Calculated properties

Within r²SCAN+rVV10, a surface Ta atom (bonded to H and 4 N, and to Si of the adsorbate; 0.5 Å below the adsorbate-free surface's top heavy atom; one of 2 alike) beside reacted trisilylamine (split into SiH2 (on N and Ta), 3 × H (on Ta) and H4NSi2 (on N and Ta)) on bare cubic TaN(100), distorted (coverage 0.65 per nm²) (remark: the thin slab distorts; the surface is metastable, as it has a lower form; other products may be lower) is found to have an internuclear distance of the tantalum-hydrogen bond of 1.80 angstrom, a shortest Ta–N bond of 2.18 angstrom, a longest Ta–N bond length of 2.37 angstrom and a substrate–adsorbate bond distance d(Ta–Si) of 2.61 angstrom.

tetragonal Ni$_8$Bi$_8$SI (P4) was studied in r²SCAN, where its cell length a equals 9.942 angstrom and its lattice parameter c equals 4.188 angstrom. In experiments on it, a = 9.774, c = 4.197 Å (293 K, diffraction).

Within PBEsol + Boltzmann transport with a constant mean free path, orthorhombic NbNiP$_2$ (Pnma) (r2SCAN structure, axes b < a < c) (remark: not checked against measurements) is found to have a relative resistivity change in a transverse magnetic field (orbital effect, averaged over three axes, B times mean free path of 100 T nm) of 2.0 %, a relative resistivity change in a transverse magnetic field (orbital effect, averaged over three axes, B times mean free path of 1000 T nm) of 53 %, an orbital contribution to the longitudinal magnetoresistance at Bλ = 100 T nm, averaged over x, y and z of 0.86 % and an orbital contribution to the longitudinal magnetoresistance at Bλ = 1000 T nm, averaged over x, y and z of 22 %.

the aqueous conversion of [Cu(NO3)(H2O)5]⁺ (octahedral, doublet, ligand bound by 1 O) to [Cu(NO3)(H2O)4]⁺ (square pyramidal, doublet, ligand bound by 1 O) (balanced by liquid water; ligand, in any protonation state: nitrate) was studied in LC-ωPBE-D3(BJ)/SMD//B3LYP-D4 with no outer waters (remark: not checked against measurements), where its standard Gibbs free energy change at 25 °C equals -2.4 kJ mol⁻¹.

Within r²SCAN ΔSCF on r²SCAN+rVV10 geometries, a Sn atom (in C4H13N2OSn; bonded to O and 2 N, and to O of the surface) of the adsorbed product of the step O-Sn(NMe2)3* + H2O → O-Sn(NMe2)2(OH)* + HNMe2 (earlier: Sn(NMe2)4 binds at O-H and loses NMe2 as HNMe2) on (101)-oriented α-cristobalite SiO$_2$ with a single-silanol surface concentration of 4.9 × 10¹⁴ cm⁻² (coverage 0.61 per nm²) (remark: its lab check passed, but had no case like this; its calibration, in a metal, may not carry over; the product may have lower forms) is found to have a Sn 3d5/2 binding energy (referenced to the vacuum level of the adsorbate-free surface, calibrated to one measured line) of 492.81 eV.

the gas-phase protolysis Mo(N(CH3)2)4 + CH3OH → Mo(N(CH3)2)3(CH3O) + HN(CH3)2 was studied in ωB97M-V//ωB97X-D3(BJ), where its Eckart κ(T) for the highest transition state at T = 100 °C equals 1.7, its Eckart κ(T) for the highest transition state at T = 200 °C equals 1.4, its Eckart κ(T) for the highest transition state at T = 300 °C equals 1.3 and its Eckart κ(T) for the highest transition state at T = 400 °C equals 1.2.

Within r²SCAN+rVV10//rev-vdW-DF2, the reaction Mo(cyclo[CCHCHCHCHCH])* → Mo* + cyclo[CCHCHCHCHCH]* on Si-terminated tetragonal MoSi2(112) (remark: the same calculation in rev-vdW-DF2 missed its lab check; DFT didn't follow the whole path) is found to have an intrinsic activation energy of the surface step, from the adsorbed reactant of 1.90 eV.

the reaction HCOO* → HCO* + O* on Ni(111) was studied in harmonic transition-state theory on rev-vdW-DF2 (remark: this method missed its lab check on barriers), where its log10(k$_f$/s⁻¹) at 200 °C equals 1.8, its log10(k$_f$/s⁻¹) at 300 °C equals 3.7, its log10(k$_f$/s⁻¹) at 400 °C equals 5.0 and its log10 of the reverse rate constant in s⁻¹ at 300 °C, per site at unit coverages equals 6.0.